Calculated properties

Calculations on Ga1 S2 Se2 V1 (space group P2/m) with DFT-LDA yield an electronic density of states near the Fermi level (within about 0.2 eV) of 0.578 states/eV per atom and a maximum atom-resolved spin moment of 0.000 μ_B.

Calculations on wurtzite SiC (+2% equibiaxial strain in (0001), other strain components zero) with r2SCAN meta-GGA yield an energy relative to the unstrained structure of 14.85 meV/atom and a mean biaxial stress (tension positive) of 11.64 GPa.

With TPSS, we obtain for ordered ScIn₀.₅Ga₀.₅S₃ (space group P6̄m2) a calculated band-gap energy of 0.32 eV.

With DFT (PBE), we obtain for vacancy-ordered double perovskite Cs₂HfCl₆ a Poisson's ratio ν_H in the Hill approximation of 0.283, a polycrystalline longitudinal sound velocity of 1.976 km s⁻¹, an isotropic aggregate V_S of 1.087 km s⁻¹ and a Debye temperature from elastic constants of 110.7 K.

Experimentally, Co2 Si1 (Pnma) at ambient pressure has a band gap of 0 eV (metallic, no gap). With AM05, we obtain for Co2 Si1 (space group P6₃/mmc) (pressure: 8 GPa) a calculated band-gap energy of 0.00 eV.

With PBE+D3(BJ), we obtain for rock salt SnSb (remark: without LO-TO splitting) a highest phonon wavenumber at q = 0 (without LO–TO splitting) of 89 1/cm.

With AM05, we obtain for CsCoCl3 (space group P63/mmc) (spins ferromagnetic) (remark: doubtful: it includes the strain energy of another functional's geometry) an E_f of -1.11 eV/atom.

Calculations on Ge1 Hf1 Ni1 (space group F4̄3m) ((001)-plane biaxial strain: -1%) with MACE-MPA-0+D3(BJ) (machine-learned potential) yield a lowest optical phonon frequency at Γ (imaginary shown as negative) of 186.2 1/cm.

With PET-OMat-S (machine-learned potential), we obtain for ordered MgGe₀.₅Si₀.₅N₂ (space group Pc) a mean atomic volume of 11.5 Å³/atom.

Experimentally, unstrained GaAs (F-43m) has a volume of 22.59 Å³/atom (diffraction). With CHGNet 0.3.0 (machine-learned potential), we obtain for cubic GaAs ((110)-plane biaxial strain: +2%) a mean atomic volume of 24.3 Å³/atom.

With DFT (PBE), we obtain for Hf1 Mg2 O6 Sn1 (space group R3) a calculated direct band gap of 3.745 eV.

With SevenNet-l3i5 (machine-learned potential), we obtain for Ag1 Cu2 Sn1 (space group R3̄m) (pressure: 4.5 GPa) a mean atomic volume of 15.7 Å³/atom.

With DFT (PBEsol), we obtain for In2BSb3 (space group P-3m1) an E_f of 0.34 eV/atom.

Calculations on Pt2 Si1 (space group P6₃/mmc) with rSCAN yield an electronic density of states near the Fermi level (within about 0.2 eV) of 0.389 states/eV per atom.

With DFT-LDA, we obtain for ordered NbW₀.₅Mo₀.₅S₄ (space group Cm) ((100)-plane biaxial strain: -2.4%) (remark: doubtful) an electronic density of states near the Fermi level (within about 0.4 eV) of 0.442 states/eV per atom.

With PET-OMat-S (machine-learned potential), we obtain for Mg1 Mn2 Se3 (space group Cmcm) an E_f of -0.65 eV/atom.

Calculations on Al2 Cu1 (space group I4/mmm) ((001)-plane biaxial strain: +2.4%) with AM05 yield an electronic density of states near the Fermi level (within about 0.2 eV) of 0.376 states/eV per atom and a mean carrier speed at the Fermi energy of 10.80 10⁵ m/s.

In the lab, GaTe (C2/m) shows a volume of 29.94 Å³/atom (diffraction). Calculations on rock salt GaTe with r2SCAN meta-GGA yield a mean atomic volume of 25.2 Å³/atom.

Calculations on RbSrLaMoO6 (space group F-43m) with MACE-MPA-0 (machine-learned potential) (remark: without LO-TO splitting) yield a highest phonon wavenumber at q = 0 (without LO–TO splitting) of 792 1/cm.

With DFT (PBE), we obtain for NiPO4 (space group P3121) an E_f of -1.48 eV/atom.

Calculations on O9 Re1 W2 (space group P3̄m1) (under uniaxial strain of -3% in the [112̄0] direction) with DFT-LDA yield a unit-cell edge length a of 5.332 Å, a c-axis length of 6.632 Å, a calculated density of 7.236 g/cm^3, a mean nearest-neighbour distance of 1.872 Å, a distance from rhenium to the closest atom in its first coordination shell of 1.864 Å and a distance from rhenium to the furthest atom in its first coordination sphere of 1.872 Å.

With DFT (PBEsol), we obtain for CoSn (space group Pm-3m) a Debye temperature from elastic constants of 183.7 K.

In experiments on unstrained MoS2 (2H, P63/mmc), the hole mass is 0.8 m_e (in the basal plane, 20 K, ARPES). With r2SCAN meta-GGA, we obtain for 3R-MoS₂ ((0001)-plane biaxial strain: -1%) a direction-averaged hole mass m_h (harmonic mean) of 0.695 m0.

With DFT (PBEsol), we obtain for ordered Hf₀.₂₅Ti₀.₇₅Si (space group Pmmm) (under uniaxial strain of -1% in the [010] direction) an electronic density of states near the Fermi level (within about 0.2 eV) of 0.533 states/eV per atom, an energy relative to the unstrained structure of 0.464 meV/atom and a uniaxial normal stress (compression negative) of -0.889 GPa.

With DFT (PBE), we obtain for Ba3 Hf1 O9 Zr2 (space group Cmmm) ((001)-plane biaxial strain: -0.5%) an energy relative to the unstrained structure of 0.914 meV/atom and a mean biaxial stress (tension positive) of -1.716 GPa.

With DFT (PBEsol), we obtain for Al6 Co1 Ni1 Ru1 (space group P3̄m1) ((0001)-plane biaxial strain: -1%) an electronic density of states near the Fermi level (within about 0.4 eV) of 0.508 states/eV per atom, an energy relative to the unstrained structure of 1.866 meV/atom and a mean biaxial stress (tension positive) of -1.758 GPa.

With r2SCAN+rVV10, we obtain for ordered W₀.₇₅Mo₀.₂₅O₃ (space group P4) (-3% equibiaxial strain in (001), other strain components zero) (remark: doubtful) an electron effective mass of 0.30 m0.

With SevenNet-l3i5 (machine-learned potential), we obtain for pyrochlore Y₂Mn₂O₇ a G_H of 90.67 GPa, a VRH-averaged elastic modulus E of 233.3 GPa, an elastic stiffness constant C11 of 302.2 GPa, an elastic stiffness constant C12 of 122.4 GPa, an elastic stiffness constant C44 of 91.20 GPa and a Poisson's ratio ν_H in the Hill approximation of 0.287.

Calculations on Pd1 S2 (space group Pbca) ((010)-plane biaxial strain: +0.8%) with PBE+D3(BJ) yield a distance from palladium to the furthest atom in its first coordination sphere of 2.353 Å and a strain along the (010) plane normal of -0.229 %.

Calculations on O6 Si2 Sn1 (space group C222) ((100)-plane biaxial strain: +1.5%) with PW91 yield an electron effective mass of 0.69 m0.

With DFT (PBEsol), we obtain for Al1 Se3 Y1 (space group Imma) an E_f of -1.21 eV/atom.

Calculations on Al1 Ga3 N6 Sc2 (space group P3m1) (under uniaxial strain of -2% in the [0001] direction) with MACE-MPA-0 (machine-learned potential) yield a mean atomic volume of 10.0 Å³/atom.